DFT results

Q: What does rev-vdW-DF2 give for Zr substituting for Ti in TiSi (space group Cmmm) (1 in 16)?
A: The density of states within about 0.4 eV of the Fermi level is 0.602 states/eV per atom.

Q: What does SevenNet-l3i5 (machine-learned potential) give for Ag2Cu3AuI8 (space group #5)?
A: The formation energy is -0.3 eV per atom.

Q: What does DFT-HSE06 give for Pb2Sn2S3Se (space group P4mm)?
A: The volume is 27 Å³ per atom.

Task: estimate the vdW-DF2 result for a Hf(Al) center (site 2 of 2) in monocalcium aluminate (CaAl2O4) (space group #11) (site fraction 1/8).
Answer: net spin moment of the cell 1 μB and largest spin moment on one atom 0.140 μB

Q: What does DFT-HSE06 give for the (010) surface of MnGa2O4 (space group C2/m) (7.5 Å film) (remark: not the ground state)?
A: The calculated band gap is 2.4 eV.

Q: What does DFT-r2SCAN give for Hf3Zr5Au8In4 (space group Amm2)?
A: The transverse speed of sound in a polycrystal is 2.205 km/s and the elastic Debye temperature is 269.7 K.

Q: What does DFT-HSE06 give for a Se(Te) center (next to 3 Sc) in BaScCuTe3 (space group #11) (site fraction 1/18)?
A: The calculated widest gap near the Fermi level is 0.848 eV and the calculated gap between filled and empty levels is 0.848 eV.

Task: estimate the optB88-vdW result for an Al(Si) center (site 2 of 4) in TaW4Ge2Si8 (space group #139) (dopant: Al, 12.5%).
Answer: density of states within about 0.4 eV of the Fermi level 0.245 states/eV per atom

Q: What does DFT-HSE06 give for Rh3NiAl6 (space group #156)?
A: The density of states within about 0.2 eV of the Fermi level is 0.402 states/eV per atom.

Task: estimate the DFT-HSE06 result for a Sn(Ni) center in spinel nickel germanate (dopant: Sn, 25%) (remark: doubtful: the moment doesn't fit the electron count, so bands are partly filled on this k-mesh).
Answer: calculated widest gap near the Fermi level 1.345 eV, calculated gap between filled and empty levels 0.000 eV, net spin moment of the cell 5.185 μB and largest spin moment on one atom 1.626 μB

Q: What does DFT-r2SCAN give for the (001) surface of LaO3 (space group #63) (10.4 Å thick film) (remark: doubtful: the cell's symmetry or starting geometry may have kept it from a lower structure)?
A: The surface energy is 0.8 J/m².

Q: What does PET-MAD-S 1.6 (machine-learned potential) give for a Cd(W) center in delta-tungsten mononitride (space group #187) (site fraction 1/18)?
A: The substitution energy is 0.8 eV.

Task: estimate the DFT-PBEsol result for the (100) surface of PtPd5 (space group #12) (4.5 Å thick film).
Answer: density of states within about 0.2 eV of the Fermi level 2.197 states/eV per atom

Task: estimate the DFT-PBEsol result for a neutral Na(K) center in KNa2 (space group #194) (K-rich limit, 36-atom supercell).
Answer: formation energy 0.2 eV

Q: What does DFT-PBEsol give for an Au(Ni) center (site 1 of 2) in Ni2CuAl (space group #119) (site fraction 1/16)?
A: The substitution energy is 0.3 eV.

Q: What does HSE06+D3 give for Mg2Al2Se5 (space group P-3m1)?
A: The calculated band gap is 2.2 eV.

Task: estimate the MACE-MPA-0 (machine-learned potential) result for Ag3TeSe4 (space group #31).
Answer: bulk modulus 29 GPa

Q: What does PBEsol+DMFT give for a Sr(Ba) center (site 1 of 2) in Ba3Fe2ZnO9 (space group #164) (site fraction 1/6)?
A: The largest lasting moment of a d shell in the paramagnet is 2.990 μB and the largest instantaneous moment of a d shell is 3.246 μB.

Q: What does DD-RSH-CAM give for a Nb(Ba) center (site 1 of 3) in hexagonal perovskite Ba5Ta4O15 (site fraction 1/5) (remark: doubtful)?
A: The calculated widest gap near the Fermi level is 2.506 eV.
In the lab, undoped Ba5Ta4O15 (P-3m1) shows a band gap of 3.98 eV (powder, UV-vis diffuse reflectance).

Task: estimate the DFT-r2SCAN result for As substituting for O (site 1 of 3) in NaH3N2C2O3 (space group P21/m) (1 in 12).
Answer: substitution energy 3.9 eV

Q: What does DFT-r2SCAN give for C14 Laves phase ScTc2?
A: The lattice constant a is 5.216 Å and the lattice constant c is 8.546 Å.
In the lab, it shows a = 5.223, c = 8.571 Å (MgZn2 type (C14)).

Q: What does PET-OMat-S (machine-learned potential) give for a Fe(V) center in VCo3 (space group #221) (site fraction 1/8)?
A: The substitution energy is 1.0 eV.

Task: estimate the DFT-r2SCAN result for a neutral Ge(Cu) center (site 2 of 3) in Cu5Ge (space group #12) (calculated in a cell of 36 atoms).
Answer: mean outward shift of the defect site's first shell of neighbours 0.037 Å and largest shift of a host atom 0.161 Å

Task: estimate the DFT-PBEsol result for the (110) surface of Ta2Sn (space group #139) (10.0 Å thick film).
Answer: surface energy 1.8 J/m²